- rhombohedral YGa3N4 (R-3m, No. 166): PBE mean atomic volume 11.0 Å³/atom
- GaAlBP3 (P3m1): HSE06@PBE computed band gap 1.43 eV
- paraelectric lithium metatantalate, pressure: 12 GPa: PBEsol a-axis length 5.075 angstrom, c lattice constant 13.37 angstrom, density 7.879 g/cc, mean nearest-neighbour (NN) spacing 1.886 angstrom, min. Li–1NN distance 1.868 angstrom, distance from Li to its farthest first-shell neighbor 1.868 angstrom [measured: LiTaO3 (R3c) at ambient pressure: density 7.454 g/cm³; LiTaO3 (trigonal, R-3c) at ambient pressure: a = 5.22, c = 13.763 Å]
- orthorhombic Ir8Ge3Si (Pmm2, No. 25): PBEsol density of electronic states g(E) within roughly 0.4 eV on either side of the Fermi level 0.489 states/eV per atom
- tetragonal La3Ti2N3O4 (I-4m2, No. 119), -1.5% uniaxial deformation along [001]: PBEsol average electron effective mass 0.43 m_0
- simple cubic elemental antimony: LDA mean atomic volume 28.5 Å³/atom [measured: volume 31.55 Å³/atom (diffraction)]
- monoclinic TiPtPd2Si4 (Pm, No. 6), -3% uniaxial deformation along [010]: PBEsol a-axis length 5.603 angstrom, b 3.361 angstrom, c lattice constant 6.292 angstrom, density 7.962 g/cc, mean nearest-neighbour (NN) spacing 2.460 angstrom, min. Si–1NN distance 2.424 angstrom
- monoclinic SnZnO2 (Cm, No. 8): PBE0@PBE computed band gap 3.02 eV
- hexagonal ReSeO6 (P6/mmm, No. 191): PBEsol mean atomic volume 14.7 Å³/atom
- VSnS3Se (P3m1): LDA spin polarization around the Fermi energy 66.46 %, largest atomic spin magnetic moment 1.034 μ_B
- BiSb3Te6, sheet: HSE06@PBE ionization potential (IP) 5.32 eV
- fluorite-type strontium dichloride, initial structure: fluorite: PBE (remark: doubtful: it includes the strain energy of another functional's geometry) energy difference ΔE with respect to the Pnnm phase -19.34 meV/atom
- trigonal HfTa2O6 (P-3m1, No. 164): r2SCAN computed band gap 0.00 eV
- tin(IV) selenide (SnSe2), sheet, lattice parameters set to SnS2 values: PET-OMAD-S (machine-learned potential) (remark: without LO-TO splitting) highest phonon wavenumber at q = 0 (without LO–TO splitting) 271 cm⁻¹
- trigonal Nb3VC3Si (P3m1, No. 156), -2% uniaxial deformation along [1-100]: PET-OMAD-S (machine-learned potential) elastic strain energy 3.880 meV/atom, uniaxial normal stress (compression negative) -5.346 GPa
- hexagonal diamond elemental silicon: PBE mean atomic volume 20.5 Å³/atom [measured: Si (Fd-3m): volume 20.02 Å³/atom (298 K, diffraction)]